Calculated properties

trigonal Cd$_{3}$Hg$_{3}$Se$_{5}$Te (space group P3m1)
functional: r²SCAN+SOC
theoretical band gap: 0.00 eV

tetragonal Cu$_{2}$ZnI$_{4}$ (space group I-42m)
functional: r²SCAN
lowest zone-center optical phonon frequency (negative if imaginary): 50.88 cm-1
ε$_{∞}$ (isotropic average): 5.010
n$_{∞}$ (orientational average): 2.238
double refraction (n$_{e}$ − n$_{o}$): 0.016

tetragonal K$_{2}$TaSBr$_{5}$ (space group I4mm)
functional: GGA-PBEsol
remark: without LO-TO splitting
top zone-centre optical mode: 467 cm-1

Cs2GeF2Cl4 (space group I4/mmm), +3% biaxial strain in the (001) plane
functional: GGA-PBEsol
volume: 28.6 Å3/atom

Ta2Ru (space group P-3m1)
functional: WC
volume: 16.2 Å3/atom

orthorhombic SrAlGaSe4 (space group Ama2)
functional: HSE
theoretical direct band gap: 3.461 eV

calcite-type magnesium carbonate, at 15 GPa
functional: r²SCAN
unit cell dimension a: 4.526 angstrom
c-axis length: 14.10 angstrom
ρ$_{calc}$: 3.357 g/cc
mean nearest-neighbor separation: 1.426 angstrom
shortest C nearest-neighbour distance: 1.279 angstrom
longest C bond length in the first coordination shell: 1.279 angstrom
measured: MgCO3 (R-3c) at ambient pressure: a = 4.634, c = 15.018 Å (diffraction); MgCO3 (magnesite, R-3c) at ambient pressure: density 3.01 g/cm³ (at STP)

Pt4Ge4TeS3 (space group R3)
functional: r²SCAN+SOC
electron effective mass: 0.44 m0